Simulation summary

| Crystal | Symmetry | System | Method | Remark | Result | measured |
|---|---|---|---|---|---|---|
| MnRhCoGe | F-43m | -2% uniaxial strain along [111] | DFT-r2SCAN | - | uniaxial stress (+ tensile, − compressive) -6.295 GPa | - |
| FeAg₃C₆N₆ | P-31m, #162 | - | PBEsol+DMFT | - | highest long-lived on-site d-electron moment in the paramagnetic (PM) phase 0.875 μB; maximum equal-time d-shell moment 1.638 μB | - |
| lanthanum scandium oxide (La₄Sc₂O) | I4/mmm, #139 | - | DFT-HSE06 | - | lowest zone-center optical phonon frequency (negative if imaginary) 40.85 cm⁻¹ | - |
| HgGe₃C₂ | P3m1, #156 | - | DFT-HSE06 | - | calculated Eg 0.00 eV | - |
| magnesium zinc cadmium oxide (Mg₂ZnCdO₄) | P-1, #2 | - | rev-vdW-DF2 | doubtful: it includes the strain energy of another functional's geometry | total-energy difference E − E(ordered C2/m) 3.981 meV per atom | - |
| AgAu2CoIn2 | P3m1 | - | MACE-MPA-0 (machine-learned potential) | - | elastic modulus C11 142.3 GPa; elastic modulus C12 102.0 GPa; elastic modulus C13 72.29 GPa; elastic modulus C33 157.3 GPa; elastic modulus C44 12.05 GPa | - |
| 2H-InAs | - | - | DFT-r2SCAN | - | atomic volume 28.5 Å³/atom | InAs (F-43m): volume = 27.79 Å³/atom (diffraction) |
| K₂I₃BrF₂ | I4mm, #107 | - | DFT-HSE06 | - | calculated Eg 1.71 eV | - |